First-principles data

formula	symmetry	system	experimental value	method	remark	result
MnCo2Al	Fm-3m	Ni substituting for Mn, 1 in 8	-	r²SCAN	-	substitutional energy 0.62 eV
AsLa₂Te	P4/mmm, tetragonal	(110) slab, film thickness 6.3 Å	-	GGA-PBEsol	-	work function Φ 3.16 eV
CNP₂Ti₄	P3̄m1, trigonal	-	-	PET-OMAD-S (machine-learned potential)	-	polycrystalline shear modulus in the Voigt-Reuss-Hill approximation 127.5 GPa; Young's modulus (Voigt–Reuss–Hill average) 313.5 GPa; elastic tensor component C11 307.0 GPa; elastic tensor component C12 113.5 GPa; elastic tensor component C13 135.5 GPa; elastic tensor component C33 368.2 GPa
CN₂NbTi₂	I4mm, tetragonal	(110) slab, film thickness 6.4 Å	-	r²SCAN	-	work function Φ 2.98 eV
C₆In₃Tl₅	Pm, monoclinic	-	-	OFR2	doubtful: it includes the strain energy of another functional's geometry	formation energy from the elements 1.19 eV/atom
Ag₂BaSe₂SiTe₂	C2, monoclinic	(100) slab, film thickness 11.0 Å	-	HSE	doubtful: the cells may differ in a second way, such as a distortion that only some of them made, so their differences needn't come from the stated change	computed minimum direct band gap 2.031 eV
Au₂Co₃Cu₂Sc₂	Fmm2, orthorhombic	-	-	BEEF-vdW	-	computed bandgap energy 0.00 eV
AgCNO	P2₁/m, monoclinic	Re_Ag, 1 out of 8	-	HSE	-	computed widest DOS gap near the Fermi level EF 2.086 eV; computed energy separation between the highest filled and lowest empty states 2.086 eV; net spin magnetic moment per cell 4 Bohr magnetons
CsCl-type AgLa	-	Pd_Ag, 1 out of 16	-	r²SCAN	-	density of electronic states g(E) within roughly 0.4 eV on either side of the Fermi level 0.958 states/eV per atom
Zr2Ti2Cr3N7	R3m	S substituting for N (site 4 of 7), 14.3% S	-	OFR2	-	density of electronic states g(E) within roughly 0.4 eV on either side of the Fermi level 0.329 states/eV per atom; near-EF spin polarization -17.76 %; net spin magnetic moment per cell 6.255 Bohr magnetons; maximum local spin moment 2.655 Bohr magnetons
Ge₂Si₅Sn₅	P3m1, trigonal	-	-	GGA-PBEsol	-	density of electronic states g(E) within roughly 0.4 eV on either side of the Fermi level 0.119 states/eV per atom
Rb2HOBr	P21/m	(010) surface, 4.4 Å film	-	r²SCAN	-	E_vac − E_CBM 1.10 eV
SrAuCuSi2	I-4m2	Zn substituting for Cu, 1 in 5	-	rev-vdW-DF2	doubtful: it includes the strain energy of another functional's geometry	substitutional energy -0.03 eV
rubidium triiodide	Pnma, orthorhombic	(001) slab, film thickness 14.7 Å	-	r²SCAN	-	computed bandgap energy 2.15 eV
Ca₂InPt₂	C2/c, monoclinic	-	a = 10.043, b = 5.689, c = 8.131 Å (X-ray powder and single-crystal diffraction, on the paper's own axes)	r²SCAN	-	a-axis length 10.11 Å; b-axis lattice constant 5.684 Å; lattice parameter c 8.146 Å; density 8.585 g/cm^3; mean nearest-neighbor separation 2.803 Å; ∠(a, c) of the conventional cell 104.6 deg
Ta3Nb5W6	Amm2	-	-	BEEF-vdW	doubtful: it includes the strain energy of another functional's geometry	enthalpy of mixing ΔH_mix from the I4/mmm end members Ta₄W₃ and Nb₄W₃ 0.708 meV per atom
AlBaGa₃	I4mm, tetragonal	(100) slab, film thickness 11.4 Å	-	HSE	doubtful: it includes the strain energy of another functional's geometry	specific surface energy 0.76 J m-2
Cu₄RhTa	F4̄3m, cubic	Fe_Rh, 1 out of 4	-	r2SCAN+rVV10	-	density of electronic states g(E) within roughly 0.4 eV on either side of the Fermi level 0.499 states/eV per atom; near-EF spin polarization -16.01 %; net spin magnetic moment per cell 1.142 Bohr magnetons; maximum local spin moment 2.653 Bohr magnetons
GeSi₅Sn₄	I4̄m2, tetragonal	-	-	r2SCAN+D3(BJ)-ATM	-	computed widest DOS gap near the Fermi level EF 0.472 eV; computed energy separation between the highest filled and lowest empty states 0.472 eV
MgAu2Bi	P4/mmm	neutral Au-on-Mg antisite, 32-atom cell, from the pure elements	-	GGA-PBEsol	doubtful	formation energy E_f 1.41 eV
In₈S₃Se₂Te₃	Cm, monoclinic	-	-	r2SCAN+SOC	-	density of electronic states g(E) within roughly 0.4 eV on either side of the Fermi level 0.363 states/eV per atom
Mn2ZrWO8	Cmmm	(010) surface, 7.0 Å film	-	HSEsol	not the ground state	E_vac − E_CBM 5.03 eV
GeNiPd	P4/nmm, tetragonal	Mn_Ge, 1 out of 8	-	MS-B86bl	-	density of electronic states g(E) within roughly 0.4 eV on either side of the Fermi level 0.276 states/eV per atom; near-EF spin polarization 9.13 %; net spin magnetic moment per cell 4.977 Bohr magnetons; maximum local spin moment 4.011 Bohr magnetons
HfMgO₆Sc₂	R3, rhombohedral	Nb_Hf, 1 out of 4	-	MACE-MPA-0 (machine-learned potential)	-	substitutional energy 2.40 eV